DFT results

| Formula | Symmetry | System | Functional | Remark | Highest phonon wavenumber at q = 0 (without LO–TO splitting) [cm^-1] | measured |
|---|---|---|---|---|---|---|
| 2H-WSe2 | - | uniaxial strain ε = +1.6% along [1-100] | GFN1-xTB (tight binding) | without LO-TO splitting | 308 | unstrained WSe2 (P63/mmc): highest zone-centre phonon = 310 cm⁻¹ (resonant Raman scattering) |
| intermetallic AlCu | P4/mmm, no. 123 | biaxial ε_∥ = +1.5%, (001) plane | MACE-MPA-0 (machine-learned potential) | without LO-TO splitting | 239 | - |
| zinc tin oxide ZnSnO2 | P4/nmm, no. 129 | - | rev-vdW-DF2 | without LO-TO splitting | 561 | - |
| cubic BAs | F-43m, no. 216 | (001) in-plane biaxial strain of -2.4%, no out-of-plane cell relaxation | GFN1-xTB (tight binding) | without LO-TO splitting | 751 | unstrained BAs (zinc blende, F-43m): highest zone-centre phonon = 698 cm⁻¹ (single crystal, 294 K, Raman spectroscopy) |
| intermetallic Fe7Pt | Cmmm, no. 65 | - | PET-OMat-S (machine-learned potential) | without LO-TO splitting | 289 | - |
| ordered Mg2Sn0.5Si0.5O4 | F-43m, no. 216 | - | PBEsol | without LO-TO splitting | 777 | - |
| strontium tantalum tin oxide Sr2TaSnO6 | P4/mmm, no. 123 | - | SevenNet-0 (machine-learned potential) | without LO-TO splitting | 613 | - |
| In2PSb | P4/mmm | - | PET-MAD-S 1.6 (machine-learned potential) | without LO-TO splitting | 181 | - |